First-principles data

| crystal | space group | system | theory | remark | calculated band gap [eV] | observed |
|---|---|---|---|---|---|---|
| PtTiF6 | R-3 | - | DFT (r2SCAN) | - | 1.9 | - |
| TlInS2 | R-3m | - | hybrid DFT (HSE06) | - | 1.1 | TlInS2 (layered, C2/c): band gap 2.28 eV (fundamental absorption edge) |
| Na3SbTe4 | P-43m | - | DFT-PBE | - | 1.3 | - |
| SiO2 | I212121 | - | r2SCAN0 | - | 8.9 | SiO2 (phase not stated): band gap 9.0 eV (indirect) |
| triclinic Si$_2$I$_5$ | P$\bar{1}$ | - | hybrid DFT (HSE06) | - | 2.6 | - |
| cubic Cs$_2$BaEuCl$_6$ | Fm$\bar{3}$m | - | DFT (r2SCAN) | - | 0.9 | - |
| NdInSb2 | Cmcm | - | r2SCAN+rVV10 | 4f levels left out | 0.0 | - |
| tetragonal Cu$_2$BeGeSe$_4$ | I$\bar{4}$2m | - | HSE06 with spin-orbit coupling | - | 0.6 | - |
| chalcopyrite silver aluminum selenide | - | - | an optimally tuned hybrid with spin-orbit coupling | - | 2.9 | band gap 2.55 eV (chalcopyrite) |
| orthorhombic strontium bromide iodide | Pnma | - | HSE06+D3 | - | 4.5 | optical gap 5.7 eV (78 K) |
| B2 ScZn | - | - | DFT (r2SCAN) | - | 0.0 | - |
| monoclinic Be$_3$HCl$_5$ | Cc | - | hybrid DFT (HSE06) | - | 6.8 | - |
| Ca2C3 | C2/m | - | DD-RSH-CAM | - | 2.0 | - |
| Li4IrN2 | Immm | - | hybrid DFT (HSE06) | - | 0.0 | - |
| tetragonal lead(II) oxide | - | - | r2SCAN+rVV10 | - | 1.5 | band gap 1.9 eV (litharge (α, tetragonal)) |
| hexagonal BaBeSiO$_4$ | P6$_3$ | start: r²SCAN | GW (G0W0@r2SCAN) | - | 7.5 | - |